First-principles data

When Ni2Zr2Ge3 (Cmcm) is calculated with N12, the density of states within about 0.4 eV of the Fermi level is 0.487 states/eV per atom.

We ran BEEF-vdW on Ti5AlSb2 (I4/mcm) and found that its density of states within about 0.4 eV of the Fermi level is 0.969 states/eV per atom.

When Ga_Ge (site 1 of 3) in MgLa2Ir3Ge4 (C222) (substitution level 1/12) is calculated with r²SCAN, the density of states within about 0.4 eV of the Fermi level is 0.557 states/eV per atom.

We ran rVV10 on Vac_Se (q = 0) (site 3 of 9) in MoV4SSe9 (R3m) (45-atom simulation cell) and found that its density of states within about 0.4 eV of the Fermi level is 0.416 states/eV per atom, its spin polarisation near the Fermi level is -25.57 %, its net spin moment of the cell is 9.567 μB and its largest spin moment on one atom is 0.920 μB.

When V_In (q = 0) (site 1 of 2) in CrAu12In3 (P4/mmm) (32-atom simulation cell) is calculated with r²SCAN, the density of states within about 0.4 eV of the Fermi level is 0.340 states/eV per atom, the spin polarisation near the Fermi level is -1.59 % and the largest spin moment on one atom is 4.030 μB.

We ran OFR2 on Ta_Zr in ZrCrNi4 (F-43m) (substitution level 1/4) (remark: not the ground state) and found that its density of states within about 0.4 eV of the Fermi level is 0.958 states/eV per atom, its spin polarisation near the Fermi level is 4.40 %, its net spin moment of the cell is 18.76 μB and its largest spin moment on one atom is 3.354 μB.

When TaTe2 (P-6m2) is calculated with OFR2, the density of states within about 0.4 eV of the Fermi level is 0.721 states/eV per atom.

When L10 CoPt is calculated with r2SCAN-L, the density of states within about 0.4 eV of the Fermi level is 1.004 states/eV per atom, the spin polarisation near the Fermi level is -60.34 % and the largest spin moment on one atom is 1.929 μB. Experiment gives it an ordered moment of 1.7 μB (for Co, on a powder).

When V_Y (q = 0) in LaYInGa (P4mm) (32-atom simulation cell) is calculated with DFT-LDA, the density of states within about 0.4 eV of the Fermi level is 0.668 states/eV per atom.

We ran GGA-PBEsol on S_Sb in AuSnSb (P213) (substitution level 1/8) and found that its density of states within about 0.4 eV of the Fermi level is 0.381 states/eV per atom.

When WRh7 (Fm-3m) is calculated with r²SCAN, the density of states within about 0.4 eV of the Fermi level is 1.028 states/eV per atom.

We ran GGA-PBEsol on Sc4RuIr3 (I4/mmm) and found that its density of states within about 0.4 eV of the Fermi level is 0.298 states/eV per atom.

We ran r²SCAN on V_Au (q = 0) in SrAu3Ag2 (P6/mmm) (36-atom simulation cell) and found that its density of states within about 0.4 eV of the Fermi level is 0.349 states/eV per atom.

We ran HISS on LaYGaAl (F-43m) and found that its density of states within about 0.4 eV of the Fermi level is 0.324 states/eV per atom.

When Ti_Sb (q = 0) (next to 2 Pt and 8 Ti) in Ti10PtSb5 (I422) (32-atom simulation cell) is calculated with rev-vdW-DF2, the density of states within about 0.4 eV of the Fermi level is 1.025 states/eV per atom.

When F_H in perovskite LiNiH3 (substitution level 1/24) is calculated with DFT-LDA, the density of states within about 0.4 eV of the Fermi level is 0.153 states/eV per atom.